tetragonal ZrOS (space group P4/nmm) | HSE | computed Eg (direct) 1.63 eV
trigonal Mg₂CdO₃ (space group P-3m1, no. 164) | HSE | computed Eg (direct) 3.81 eV
monoclinic K₃Bi₂I₆Br₃ (space group P2₁/c, no. 14) | HSE | computed Eg (direct) 3.21 eV
tetragonal AgBSe₂ (space group I-42d, no. 122) | HSE | computed Eg (direct) 2.62 eV | computed band gap including spin-orbit coupling 2.58 eV
Ga2TeS2 (space group I41md) | HSE06+D3 | computed Eg (direct) 3.12 eV | computed band gap including spin-orbit coupling 2.80 eV | D_calc 4.50 g/cm³ | ΔE vs. competing phases -9 meV atom⁻¹
triclinic NdBO₃ (space group P-1, no. 2) | HSE (remark: 4f levels left out) | computed Eg (direct) 6.95 eV | computed band gap including spin-orbit coupling 6.79 eV
chalcopyrite BeSiAs₂ | r2SCANh | computed Eg (direct) 1.77 eV | computed band gap including spin-orbit coupling 1.67 eV | D_calc 4.12 g/cm³ | ΔE vs. competing phases -123 meV atom⁻¹
monoclinic Na₂Zn₃F₈ (space group C2/m, no. 12) | r²SCAN | computed Eg (direct) 5.13 eV
beta-NaVO3 (space group Pnma) | HSE | computed Eg (direct) 4.70 eV [experimental value: NaVO3 (C2/c): band gap = 3.1 eV (powder, 295 K, diffuse reflectance)]
trigonal MnBr₂ (space group P-3m1, no. 164) | r2SCAN+rVV10 | computed Eg (direct) 3.08 eV [experimental value: MnBr2 (P-3m1): band gap = 4.4 eV (film, 1 layer, 1.7 K, scanning tunnelling spectroscopy)]
zinc-blende ZnPo | HSE | computed Eg (direct) 0.54 eV
triclinic Cu₂ZnSnSeS₃ (space group P1, no. 1) | HSE | computed Eg (direct) 1.29 eV | D_calc 4.81 g/cm³ | ΔE vs. competing phases 4 meV atom⁻¹
tetragonal Ba₃SiO₅ (space group I4/mcm, no. 140) | HSE | computed Eg (direct) 5.00 eV
hexagonal Ba₃Co(CN)₃ (space group P6₃/m, no. 176) | HSE | computed Eg (direct) 1.75 eV | computed band gap including spin-orbit coupling 1.18 eV
cubic Lu₂CdO₄ (space group Fd-3m, no. 227) | HSE | computed Eg (direct) 3.82 eV
orthorhombic Ba₅Bi₂O₂ (space group Pnma, no. 62) | HSE | computed Eg (direct) 1.46 eV | computed band gap including spin-orbit coupling 0.94 eV